At the PBE level, an orthorhombic LiNb₂O₅(010) slab (Pmmn, #59) (6.1 Å film) shows a calculated band gap of 0.00 eV. According to PET-OMAD-S (machine-learned potential), orthorhombic Lu₃Pt₃In₂Sn (Amm2, #38) has a formation energy per atom of -1.00 eV/atom. At the WC level, a two-dimensional crystal of molybdenum diselenide shows an electron affinity (EA) of 3.85 eV. At the rev-vdW-DF2 level, Ca_Cd in trigonal CdH₂O₂ (P-3m1, #164) (1 in 9) shows a substitution energy of -4.49 eV. At the r2SCAN level, a (10-10)-oriented film of TaNb₂N₃ (about 7 Å thick ({11-20} on the underlying hexagonal axes), with P for the outermost N) shows an electron work function of 4.21 eV. At the PBE0@PBE level, a two-dimensional crystal of 2H-tungsten ditelluride (3 layers) shows an IP of 5.13 eV. At the PBEsol level, a neutral Si interstitial in SnSi2 (P3m1) (24-atom cell) shows a calculated electronic gap between occupied and empty levels of 0.000 eV. According to WC, a two-dimensional crystal of ZrSn₂Se₃S₃ (remark: doubtful) has an IP of 6.23 eV. According to r2SCAN+rVV10, a tetragonal AlNO₄(100) slab (I-4, #82) (4.6 Å film) has a calculated minimum vertical band gap of 3.542 eV. At the HSEsol level, Al4C3 (C2/m) (under +1.2% of biaxial strain in the (11-20) plane) shows a calculated maximum gap around the Fermi energy of 2.005 eV and a calculated electronic gap between occupied and empty levels of 2.005 eV. As measured, unstrained Al4C3 (R-3m) has a band gap of 2.3 eV (single crystal, optical absorption). At the PBE+D3(BJ) level, a sheet of HfTiS4 (P2/m) (1 layer) shows an electron affinity (EA) of 5.63 eV. At the vdW-DF-C09 level, Ta_Ti in tetragonal SrPbTi₂O₆ (P4mm, #99) (12.5% Ta) shows a calculated maximum gap around the Fermi energy of 1.863 eV and a calculated electronic gap between occupied and empty levels of 0.000 eV. In the lab, Pb0.5Sr0.5TiO3 (alloy) shows an optical gap of 3.55 eV (film). At the HSE06 level, a trigonal H₂Cd₂O₂BrCl(11-20) slab (P3m1, #156) (7.4 Å film) shows a calculated minimum vertical band gap of 4.223 eV. At the PBE level, a cubic CoFe(110) slab (Pm-3m, #221) (9.9 Å film) shows a net magnetic moment μ of 2.21 μB/atom. At the PBE+D3(BJ) level, a two-dimensional crystal of monoclinic ScVAs₂Br₂ (Pm, #6) (2 layers) shows a cleaving energy of 0.44 J/m². At the HSEsol level, monoclinic Sc₄AlInN₆ (C2/m, #12) shows a calculated band gap of 2.00 eV.